First-principles data

compound	space group	case	theory	remark	calculated smallest direct gap [eV]	measured
ordered Ga₀.₂₅Al₀.₇₅P₀.₅As₀.₅	Pm, monoclinic	uniaxially strained by +0.8% along [001]	PBEsol+SOC	-	1.123	-
α-CdIn₂Se₄	-	uniaxially strained by -1.2% along [100]	PBE+D3(BJ)	-	0.921	unstrained CdIn2Se4 (P-42m): smallest direct gap 1.72 eV (photocurrent spectral response in a photoelectrochemical cell)
ordered Hf₀.₅Zr₀.₅O₂	Pmmn, orthorhombic	+1.6% isotropic strain within the (001) plane	HSE06@PBE	-	6.056	-
ordered W₀.₇₅Mo₀.₂₅S₁.₇₅Se₀.₂₅	P3m1, trigonal	+2% isotropic strain within the (0001) plane	HSE06@PBE	-	1.339	-
SrFe₂HfO₆	R3, rhombohedral	+3% isotropic strain within the (0001) plane	optB88-vdW	-	0.925	-
Zn3SSe2	P3m1	+1% uniaxial strain along [1-100]	GW (G0W0 from PBE)	-	2.341	-
ε-FeSi	-	-	HSE06 hybrid DFT	doubtful: the step to a band edge, which was taken from another method's bands, may not hold here	1.428	smallest direct gap 0.08 eV (single crystal, 4.2 K, infrared reflectivity and THz spectroscopy)
rutile SnO₂	-	uniaxially strained by +2% along [001]	r2SCAN meta-GGA	-	1.442	unstrained SnO2 (P42/mnm): band gap 3.5 eV (approximate)
zinc-blende InSb	F-43m	+2% biaxial strain in the (111) plane	HSE06 hybrid DFT	doubtful: the gap is so narrow that the bands may be crossed or inverted	0.101	unstrained InSb (cubic, F-43m): band gap 0.18 eV (300 K)
NaLaHf₂O₆	P4/mmm, tetragonal	-	PBE0@PBE	-	6.268	-
ordered Na₀.₅Cs₀.₅Cl₀.₅I₀.₅	P4/mmm, tetragonal	-	HSE06 hybrid DFT	-	4.468	-
HfP₂S₆	Fdd2, orthorhombic	+1% isotropic strain within the (001) plane	r2SCAN meta-GGA	-	2.745	-
B4 MgO	-	at the lattice parameters of ZnO	PBE0@PBE	-	6.005	unstrained MgO (rocksalt, Fm-3m): band gap 7.77 eV (300 K)
Al3SbAs2	Imm2	-	HSE06@PBE	-	1.664	-
ordered InTe₀.₁₂₅S₀.₁₂₅Se₀.₇₅	R3m, rhombohedral	-2% isotropic strain within the (0001) plane	HSE06@PBE	-	1.306	-
HfSiO₄	Cmmm, orthorhombic	-	SCAN	-	2.424	-